First-principles data

| crystal | space group | case | functional | remark | result | measured |
|---|---|---|---|---|---|---|
| Ga₅P₃AsSb | Cm, No. 8 | - | PET-OMAD-S (machine-learned potential) | - | volume 22 Å³/atom | - |
| PtP2 | C2/c | - | PBE | - | volume 17 Å³/atom | PtP2 (Pa-3): volume 15.40 Å³/atom (diffraction) |
| Co₄MoZr | F-43m, No. 216 | - | PBEsol | - | density of states within about 0.2 eV of the Fermi level 1.668 states/eV per atom | - |
| Ni₇PdSi₈ | Pm, No. 6 | - | MACE-MPA-0 (machine-learned potential) | without LO-TO splitting | top optical phonon 386 cm-1 | - |
| LuLaO₃ | P3m1, No. 156 | - | GW (G0W0@PBE) | doubtful: the result may have an error that comes from the set-up or the analysis | calculated band gap 5.3 eV | LuLaO3 (Pnma): optical gap 5.6 eV (at an unstated temperature, on a single crystal) |
| Cs2GeF6 | Fm-3m | - | PET-MAD-S 1.6+D3(BJ) (machine-learned potential) | without LO-TO splitting | top optical phonon 586 cm-1 | highest zone-centre phonon 614 cm⁻¹ (powder, Raman) |
| 21R-SiC | R3m | +6.75% shear strain between [0001] and [1-100] | Vashishta (force field) | - | energy relative to the unstrained cell 17.77 meV/atom; shear stress 7.999 GPa | - |
| Hf₃NbO₈ | P2/m, No. 10 | ε_[010] = +3%, uniaxial | MACE-MPA-0 (machine-learned potential) | - | volume 13 Å³/atom | - |
| K2NiF4-type MnSr₂O₄ | - | ε_[110] = +2%, uniaxial | PBEsol | - | volume 13 Å³/atom | unstrained MnSr2O4 (I4/mmm): volume 12.80 Å³/atom (diffraction) |
| AgO4I | I-42m | +2% biaxial strain in the (001) plane | PBE+D3(BJ) | - | volume 16 Å³/atom | unstrained AgO4I (I41/a): volume 14.51 Å³/atom (diffraction) |
| Ni₃Co₄TaSi₄ | Pm, No. 6 | - | PET-OMat-S (machine-learned potential) | - | shear modulus (Hill average) 59.43 GPa; Young's modulus (Hill average) 161.5 GPa | - |
| WHfN₂ | P-6m2, No. 187 | +2.4% isotropic strain within the (0001) plane | PBE | - | volume 11 Å³/atom | - |
| AuBr | - | sheet, uniaxial strain of +3% in the sheet plane, transverse to the shortest primitive vector | PBEsol | - | electron affinity 3.4 eV | - |
| MgSn₂O₃ | P4/nmm, No. 129 | - | rev-vdW-DF2 | - | energy of formation -1.8 eV/atom | - |
| BO2N | - | sheet, -1% uniaxial strain in its plane, at right angles to a shortest lattice vector | PBEsol | - | lowest optical phonon at the zone centre (negative if imaginary) 211.1 cm⁻¹ | - |
| Cd₃GeO₄ | Cm, No. 8 | - | r2SCAN+rVV10 | - | energy of formation -1.2 eV/atom | - |
| Au₂La | P6/mmm, No. 191 | - | PBEsol | without LO-TO splitting | top optical phonon 137 cm-1 | - |
| T′-CuLa₂O₄ | I4/mmm, No. 139 | - | AM05 | - | calculated band gap 0.0 eV | - |
| PtNiGeSi | P21 | -0.75% uniaxial strain along [100] | LDA | - | density of states within about 0.2 eV of the Fermi level 0.392 states/eV per atom; energy relative to the unstrained cell 0.322 meV/atom; uniaxial stress, positive in tension -0.747 GPa | - |
| Ti₃GeO₈ | Cm, No. 8 | - | optB88-vdW | doubtful: it includes the strain energy of another functional's geometry | energy of formation -2.9 eV/atom | - |
| VHfO₄ | Pc, No. 7 | P = 4 GPa | CHGNet 0.3.0 (machine-learned potential) | - | volume 11 Å³/atom | - |
| GeSi₃O₈ | Immm, No. 71 | -1.5% isotropic strain within the (010) plane | HSE06@PBE | - | calculated smallest direct gap 6.386 eV | - |
| MoSe₂ | - | sheet, ε_biax = +1% in plane | GFN1-xTB (tight binding) | - | energy relative to the unstrained cell 1.913 meV/atom; mean in-plane stress, positive in tension 0.923 N/m | - |
| CrMoLi₄O₈ | Amm2, No. 38 | - | PBEsol | - | lattice constant a 6.300 Å; lattice constant b 5.807 Å; lattice constant c 8.542 Å; density 3.227 g/cm³; mean distance to the nearest neighbour 1.782 Å; shortest distance from O to its first shell of neighbours 1.644 Å | - |